Compound  Symmetry  Case  lab value  Theory  Remark  Formation energy [eV/atom]
VTaO5  Pmn21, no. 31  -  -  DFT (PBE)  -  -2.5
Sr2MgReS6  Fm-3m  started as I4/mmm  -  r2SCAN meta-GGA  -  -1.2
sylvite (KCl)  -  -  formation enthalpy = -435.9 kJ/mol (sylvite, 298 K)  SevenNet-0 (machine-learned potential)  -  -2.0
hexagonal WO3  P6/mmm, no. 191  -  WO3 (P21/c): formation enthalpy = -842.9 kJ/mol, or -2.184 eV/atom  DFT (PBE)  doubtful: it includes the strain energy of another functional's geometry  -2.2
alpha-GaPO4  P3121, no. 152  -  formation enthalpy = -1413 kJ/mol (trigonal)  WC  doubtful: it includes the strain energy of another functional's geometry  -2.0
MgCu2O4  R3m  -  -  MACE-MPA-0 (machine-learned potential)  -  -1.2
SnSi5  Amm2  -  -  PET-MAD-S 1.6 (machine-learned potential)  -  0.1
Ni2Co2GeSi3  Pm, no. 6  -  -  DFT (PBEsol)  -  -0.5
Ba3HfSn2S9  Cmmm  -  -  r2SCAN meta-GGA  -  -1.5
NbLiP3O10H  C2, no. 5  -  -  DFT (PBEsol)  -  -2.0
Cd6S5Se  P3m1, no. 156  -  -  MACE-MPA-0 (machine-learned potential)  -  -0.6
ReMoS4  P-6m2, no. 187  -  -  DFT-LDA  doubtful: it includes the strain energy of another functional's geometry  -0.8